Within r2SCAN, pyrite platinum dinitride (biaxially strained by +1.6% in the (001) plane) (remark: without LO-TO splitting) is found to have a highest Γ-point phonon frequency of 879 cm-1. In the lab, unstrained PtN2 (Pa-3) shows a highest zone-centre phonon of 892 cm⁻¹ (Raman).